Simulation summary

We ran HSE06 on Sn3Br8 in P21/c and found that its computed smallest direct gap is 1.863 eV. When monoclinic Pb$_7$SnS$_6$Se$_2$ in C2/m (-1.5% biaxial strain in the (100) plane) is calculated with GW (G0W0 from r2SCAN), the computed smallest direct gap is 0.428 eV. When monoclinic HfSnS$_3$Se in Cm (-2.4% uniaxial strain along [010]) is calculated with HSE06+D3(BJ) (remark: doubtful), the computed smallest direct gap is 1.137 eV. We ran LDA on 36H-carborundum (+1.5% uniaxial strain along [0001]) and found that its computed smallest direct gap is 2.896 eV. Experiment gives unstrained SiC (3C, F-43m) a smallest direct gap of 6.0 eV (298 K). When monoclinic ordered Ga$_{0.5}$Al$_{0.5}$N in Cm (-0.8% biaxial strain in the (001) plane) is calculated with WC, the computed smallest direct gap is 3.034 eV. We ran ωB97X on monoclinic C$_6$H$_{10}$O$_6$ in C2 (at 6 GPa) and found that its computed smallest direct gap is 11.30 eV. When SnO2 in Fd-3m (-2.4% uniaxial strain along [110]) is calculated with PBEsol, the computed smallest direct gap is 1.919 eV. Experimentally, unstrained SnO2 (P42/mnm) has a band gap of 3.6 eV (bulk). We ran r2SCAN on triclinic CaZrSiGeO$_7$ in P1 (-2.4% biaxial strain in the (001) plane) and found that its computed smallest direct gap is 5.308 eV. When monoclinic CdGeZn$_2$O$_4$ in P2/m (on the lattice of CdSnZn2O4) is calculated with HSE06, the computed smallest direct gap is 2.532 eV and the median energy of the optical transitions is 5.989 eV. When monoclinic In$_3$Ga$_2$P$_2$Sb$_3$ in C2 is calculated with r2SCAN, the computed smallest direct gap is 0.508 eV. We ran HSE06 on Cu2ZnGeTe4 in I-4 and found that its computed smallest direct gap is 0.737 eV. We ran TASK on triclinic H$_3$Se$_2$ in P1 (at 4 GPa) and found that its computed smallest direct gap is 3.178 eV. When rhombohedral sodium metagallate (NaGaO$_2$) in R$\bar{3}$m (on the lattice of AgGaO2) is calculated with r2SCAN, the computed smallest direct gap is 1.889 eV. We ran LDA+SOC on wurtzite GaAs in P63mc (+3% biaxial strain in the (11-20) plane, other dimensions held) (remark: doubtful: the gap is so narrow that the bands may be crossed or inverted) and found that its computed smallest direct gap is 0.073 eV. Experiment gives unstrained GaAs (zincblende, F-43m) a band gap of 1.5 eV. When triclinic CH$_7$Ga$_3$O in P$\bar{1}$ (-3.6% biaxial strain in the (010) plane) is calculated with r2SCAN0, the computed smallest direct gap is 4.689 eV. When monoclinic CaNaAuGeS$_4$ in C2 is calculated with HSE06, the computed smallest direct gap is 2.643 eV and the hole mass (harmonic mean over directions) is 0.840 m_e. When YBO2Se in Cmc21 is calculated with B1WC, the computed smallest direct gap is 3.877 eV. We ran r2SCAN on tetragonal Tl$_4$CdHgSi$_2$S$_8$ in P$\bar{4}$2m and found that its computed smallest direct gap is 1.491 eV. When tetragonal Bi$_2$OS$_2$ in P4/nmm (-2.25% biaxial strain in the (001) plane, other dimensions held) is calculated with DD-PBE0, the computed smallest direct gap is 1.170 eV. As measured, unstrained Bi2OS2 (tetragonal layered, CeOBiS2 type, P4/nmm) has a band gap of 0.99 eV (powder, diffuse reflectance). We ran HSE06 on monoclinic tin(IV) sulfide (SnS$_2$) in P2$_1$/c and found that its computed smallest direct gap is 2.875 eV. Experiment gives SnS2 (CdI2 type (C6), P-3m1) a smallest direct gap of 2.88 eV (direct transition, optical absorption). When triclinic SrAg$_2$GeS$_2$Se$_2$ in P1 (-3% biaxial strain in the (010) plane, other dimensions held) is calculated with evGW@r2SCAN, the computed smallest direct gap is 1.221 eV. When rhombohedral MgGaSbS in R3m is calculated with HSE06, the computed smallest direct gap is 1.653 eV. When stannite Ag$_2$ZnSiSe$_4$ (-0.5% biaxial strain in the (001) plane) is calculated with HSE06, the computed smallest direct gap is 1.525 eV, the energy relative to the unstrained cell is 0.258 meV/atom and the mean in-plane stress, positive in tension is -0.312 GPa. When trigonal Pb$_3$Cl$_4$Br$_2$ in P$\bar{3}$m1 is calculated with HSE06, the computed smallest direct gap is 4.067 eV.